Calculated properties

Compound	Symmetry	Case	Method	Mean atomic volume [Å3/atom]	measured
ZrSiO4 (zirconium silicate)	F-43m	-	mBEEF	23.0	ZrSiO4 (I41/amd): volume = 10.86 Å³/atom (diffraction)
NiAs-type IrSn	-	+0.5% (11-20) biaxial strain	r2SCAN	19.5	unstrained IrSn (P63/mmc): volume = 19.05 Å³/atom (diffraction)